DFT results

Q: What does PET-OMAD-S (machine-learned potential) give for Te3MoO12 (space group R-3)?
A: The bulk modulus K is 103 GPa.

Task: estimate the SevenNet-0 (machine-learned potential) result for BaFe2SnO6 (space group R3).
Answer: elastic constant C44 35.10 GPa, Poisson's ratio (Voigt–Reuss–Hill average) 0.320, polycrystalline P-wave velocity 5.540 km/s, transverse elastic wave velocity in the polycrystal 2.851 km/s and Debye temperature from elastic constants 404.5 K

Q: What does PW91 give for Mg3Sb2 (space group P-3m1) (-3% biaxial strain in the (10-10) plane, other dimensions held)?
A: The E_strained − E_unstrained is 15.84 meV atom⁻¹ and the avg. in-plane stress (+ = tension) is -3.377 GPa.

Q: What does GGA-PBEsol give for Ga3P2As (space group P3m1)?
A: The bulk modulus K is 80 GPa.

Task: estimate the DFT-LDA result for GaSe (space group Fm-3m).
Answer: density of electronic states g(E) within roughly 0.2 eV on either side of the Fermi level 0.383 states/eV per atom

Q: What does HSEsol give for HfSnS4 (space group P-3m1)?
A: The theoretical bandgap is 1.62 eV.

Task: estimate the GGA-PBE result for Co3Ir (space group P4/mmm).
Answer: density of electronic states g(E) within roughly 0.2 eV on either side of the Fermi level 1.369 states/eV per atom, average electron speed at the Fermi level 2.941 10⁵ m/s, spin polarization ratio near the Fermi energy -18.28 % and maximum local spin moment 1.724 μ_B

Task: estimate the GGA-PBE result for MoReS2Se2 (space group P-6m2) ((0001)-plane biaxial strain: -0.5%).
Answer: density of electronic states g(E) within roughly 0.2 eV on either side of the Fermi level 0.441 states/eV per atom

Q: What does GGA-PBEsol give for ZrTiO4 (space group Cmmm) (+1% biaxial strain in (001), no Poisson relaxation) (remark: doubtful)?
A: The electron band mass is 0.90 m0.

Q: What does SevenNet-l3i5 (machine-learned potential) give for LuN (space group Fm-3m)?
A: The bulk modulus K is 178 GPa.

Task: estimate the GGA-PBEsol result for WGeSi (space group I4mm) (-3% biaxial strain in (001), no Poisson relaxation).
Answer: mean nearest-neighbour distance 2.584 Å, shortest W–neighbor distance in the first coordination shell 2.570 Å and longest W–neighbour distance in the first coordination sphere 2.724 Å

Task: estimate the GGA-PBE result for FeSi-type RuSi (space group P213) ([111] axis strained uniaxially by +1.5%).
Answer: theoretical lowest direct bandgap 0.309 eV
In the lab, unstrained RuSi (P213) shows a band gap of 0.26 eV (electrical transport).

Task: estimate the AM05 result for cubic K2ReBr6 (space group Fm-3m) (remark: not the ground state).
Answer: maximum local spin moment 1.892 μ_B

Q: What does r²SCAN+rVV10 give for VWCrN3 (space group P3m1) (on the lattice of TaWCrN3)?
A: The magnetic moment per atom is 0.66 μB per atom.

Task: estimate the DFT-LDA result for PtVGeSi (space group Pm) ((001)-plane biaxial strain: +1.5%).
Answer: density of electronic states g(E) within roughly 0.2 eV on either side of the Fermi level 0.653 states/eV per atom

Q: What does GGA-PBEsol give for FePt6Si (space group P4/mmm)?
A: The enthalpy of formation is -0.28 eV per atom.

Q: What does PET-OMAD-S (machine-learned potential) give for Si2GeSn (space group P-4m2) ([110] axis strained uniaxially by -0.8%)?
A: The mean atomic volume is 23.9 Å3/atom.

Task: estimate the r²SCAN result for NaBi2 (space group Fd-3m).
Answer: unit-cell parameter a 9.361 Å, crystallographic density D_x 7.141 g/cc and mean nearest-neighbour distance 3.500 Å

Q: What does HSE06@PBE give for Cd3ZnSe2Te2 (space group P3m1) (-4.5% [0001] uniaxial strain, lateral dimensions fixed)?
A: The theoretical bandgap is 0.89 eV.

Q: What does GGA-PBEsol give for KRbFBr (space group Pmmm) (at 3 GPa)?
A: The unit-cell parameter a is 3.670 Å, the unit cell dimension b is 4.828 Å, the c-axis lattice parameter is 5.354 Å, the crystallographic density D_x is 3.912 g/cc, the mean nearest-neighbour distance is 3.032 Å and the shortest K–neighbor distance in the first coordination shell is 3.032 Å.

Task: estimate the GGA-PBE result for TiSiO4 (space group Cmmm) (with the lattice vectors of SnSiO4).
Answer: lowest ω_opt(Γ) (< 0 if imaginary) -160.3 1/cm

Task: estimate the r²SCAN result for CsInSe (space group Cmcm).
Answer: theoretical bandgap 0.15 eV

Task: estimate the GGA-PBE result for a freestanding sheet of W2S3Se (ε = +4% along the shortest lattice translation, zero transverse strain) (remark: doubtful).
Answer: E_vac − E_CBM 3.94 eV

Q: What does GGA-PBE give for BaSr3Pb4 (space group Cm) (-1% biaxial strain in the (001) plane)?
A: The unit-cell parameter a is 10.27 Å, the unit cell dimension b is 9.384 Å, the c-axis lattice parameter is 6.837 Å, the crystallographic density D_x is 6.686 g/cc, the mean nearest-neighbour distance is 3.333 Å and the shortest Pb–neighbor distance in the first coordination shell is 3.132 Å.